Computed values

ScCu<sub>2</sub>InO<sub>4</sub> (P-3m1); PBEsol (remark: without LO-TO splitting); highest-frequency Γ mode without LO–TO splitting: 731 cm-1
In3TeSeS (Cm); PBE+D3(BJ) (remark: without LO-TO splitting); highest-frequency Γ mode without LO–TO splitting: 281 cm-1
tetragonal strontium stannate; PBE (remark: without LO-TO splitting); highest-frequency Γ mode without LO–TO splitting: 707 cm-1
hexagonal rhenium diboride, [1-100] axis strained uniaxially by -1%; PBEsol (remark: without LO-TO splitting); highest-frequency Γ mode without LO–TO splitting: 803 cm-1
Ti<sub>2</sub>TaAlC<sub>2</sub> (P6<sub>3</sub>/mmc); PET-OMat-S (machine-learned potential) (remark: without LO-TO splitting); highest-frequency Γ mode without LO–TO splitting: 651 cm-1
LiI (P63mc), -1.5% biaxial strain in the (0001) plane; PBEsol (remark: without LO-TO splitting); highest-frequency Γ mode without LO–TO splitting: 320 cm-1 [experiment: LiI (Fm-3m): highest zone-centre phonon 144 cm⁻¹ (film, far-infrared transmission)]
SrNiSnH (P4/nmm); PET-OMat-S (machine-learned potential) (remark: without LO-TO splitting); highest-frequency Γ mode without LO–TO splitting: 807 cm-1
KScO<sub>2</sub> (R-3m); LDA (remark: without LO-TO splitting); highest-frequency Γ mode without LO–TO splitting: 536 cm-1